Calculated properties

Within GFN1-xTB (tight binding), PbGe2Si5 (space group #25) (at 6 GPa) is found to have a volume of 23 Å³/atom.
SrLa3Mg4 (space group P4/mmm) was studied in DFT-r2SCAN, where its volume equals 33 Å³/atom.
Within DFT-r2SCAN, NaScAg2Cl6 (space group #146) (at 6 GPa) is found to have a volume of 21 Å³/atom.
Within PET-MAD-S 1.6 (machine-learned potential), YSn2 (space group #63) (+1.2% biaxial strain in the (001) plane) is found to have a volume of 27 Å³/atom.
Within DFT-PBEsol, NbV2Ge2Si4 (space group #42) is found to have a volume of 14 Å³/atom.
AgInGa5 (space group P4/mmm) (+2.4% biaxial strain in the (110) plane) was studied in PET-OMat-S (machine-learned potential) (remark: doubtful: it relaxed to a cell whose proportions differ from the given one's by over 8%), where its volume equals 21 Å³/atom.
Within DFT-PBEsol, B19 TiPt (+4.5% uniaxial strain along [010]) is found to have a volume of 15 Å³/atom. Experimentally, unstrained TiPt (Pm-3m) has a volume of 16.26 Å³/atom (diffraction).
Within DFT-PBEsol, MgO4 (space group P2/m) is found to have a volume of 12 Å³/atom.
Within PET-OMat-S (machine-learned potential), NbB12 (space group #225) is found to have a volume of 8 Å³/atom.
Within r²SCAN+D4, Ba2MgS2Br2 (space group #139) is found to have a volume of 29 Å³/atom.
MoPt2 (space group #71) (at 8 GPa) was studied in DFT-HSE06, where its volume equals 15 Å³/atom. When MoPt2 (Immm) at ambient pressure is measured, the volume is 14.77 Å³/atom (diffraction).
HfZrTi2Cr2Ru2 (space group #115) was studied in DFT-r2SCAN (remark: doubtful), where its volume equals 16 Å³/atom.